| crystal | symmetry | system | functional | remark | result | experimental value |
|---|---|---|---|---|---|---|
| Sn3Sr | No. 166 | - | r²SCAN | - | modulus of rigidity (G) 14 GPa; Young's modulus (Y) 36 GPa | - |
| Sn3Pt2Sb | No. 224 | (110) slab | r²SCAN | - | E_surf 0.5 J m⁻² | - |
| Ti4Sr4O11 | No. 123 | - | r²SCAN | - | V/N 13 Å³ per atom | - |
| ZnB4N4 | No. 164 | - | r²SCAN | - | minimum plasma frequency over polarization directions 0.00 eV; intermediate-to-maximum principal plasma frequency ratio 1; α_sol (flat surface) 67 %; luminous transmittance in daylight (10 nm film) 79 %; plasmonic quality factor −ε1/ε2 at 633 nm 0.00; power reflection coefficient at 633 nm 10 % | - |
| Nb7Si2N10 | No. 194 | gap: HSE06, wavelength: 248, period: 100, width: 30, height: 150 | an index that was given by hand | with an index that was given by hand | wire grid polarizer contrast ratio at 248 nm 43.3 dB; WGP transmittance at 248 nm 41 %; film RI at 248 nm 2.78; Im(ñ) of the film at 248 nm 1.90 | - |
| Ru2ThLaAs2O2 | No. 99 | - | r²SCAN | - | mass density 8.98 g/cm3; E_compound − E_competing phases -22 meV/atom; E_coh 6.36 eV per atom; total DOS at the Fermi energy 0.21 per eV per atom | - |
| NbCuO3F | No. 2 | - | r2SCAN+U | - | mass density 4.95 g/cm3; E_compound − E_competing phases 13 meV/atom | - |
| cubic Laves phase Co2Gd | - | (100) slab | r²SCAN | - | E_surf 1.5 J m⁻² | - |
| Cu7S3Cl4 | No. 146 | (10-10) slab | r²SCAN | - | E_surf 0.3 J m⁻² | - |
| Pt2Na3 | No. 167 | - | r²SCAN | the magnetic order is undecided | magnetic moment 0.0 μB/atom | - |
| CuScTe2 | I-42d | - | HSE06+D3 | - | heat of formation -0.7 eV per atom | - |
| TlSbSe2 | No. 15 | - | r2SCAN+rVV10 | - | V/N 30 Å³ per atom | TlSbSe2 (Cmmm): volume = 28.21 Å³/atom (diffraction) |
| Cu3In7 | Im-3m | (110) surface | r²SCAN | - | electron work function 4.1 eV | - |
| TiGeTe3 | No. 160 | - | r2SCAN+D4 | - | computed band gap 0.0 eV | - |
| Ir2MoO6 | P42/mnm | - | r2SCAN+U | - | modulus of rigidity (G) 101 GPa; Young's modulus (Y) 271 GPa | - |
| LaTlSe2 | No. 227 | temperature: 600, bands: hse06, carriers: holes, doping: 19 | AMSET without the carriers' screening of phonons (r2SCAN's bands fitted to HSE06's, with spin-orbit coupling) | - | μp at 600 K from AMSET 13 cm²/Vs; hole mobility μh at 600 K along the second-highest-mobility axis (AMSET) 13 cm²/Vs; Fröhlich scattering fraction for holes in the impurity-free crystal at 600 K 99 %; Fröhlich scattering rate for holes in the pristine material at 600 K 301.4 per ps; hole mobility at p = 10¹⁹ cm⁻³ and 600 K (AMSET) 12 cm²/Vs; σ (p = 10¹⁹ cm⁻³, 600 K, AMSET) 19 S/cm | - |